With GW (G0W0 from PBE), we obtain for ordered Ge0.5Si0.5O2 (Cmmm, no. 65) (-1.6% uniaxial strain along [100]) a calculated minimum direct energy gap of 5.667 eV.

Calculations on C2 Si1 Ta1 (Pmm2, no. 25) with rev-vdW-DF2 yield a mean atomic volume of 11.6 Å^3/atom.

With HSE06@PBE, we obtain for TaSbO5 (I4mm) a calculated bandgap energy of 3.80 eV.

With vdW-DF, we obtain for Fe1 Pd3 (Fm-3m, no. 225) a magnetic moment of 1.01 μB/atom. Experiment gives Fe1 Pd3 (Pm-3m) a saturation moment per atom of 1.147 μB (experimental moment per unit cell).

Calculations on NaLaZr2O6 (Amm2) with LDA yield a formation enthalpy of -3.47 eV atom⁻¹.

With GW (G0W0 from PBE), we obtain for rock-salt AgBr (Fm-3m) a calculated minimum direct energy gap of 3.872 eV. When AgBr (phase not stated) is measured, the smallest direct gap is 4.44 eV (4.2 K, exciton peak plus binding energy, optical absorption).

With r²SCAN, we obtain for HfTeSe (P3m1) a D(E) averaged from about 0.2 eV below to about 0.2 eV above E_F of 0.137 states/eV per atom.

With GGA-PBE, we obtain for rock salt zirconium monoboride a Θ_D (elastic) of 515.2 K.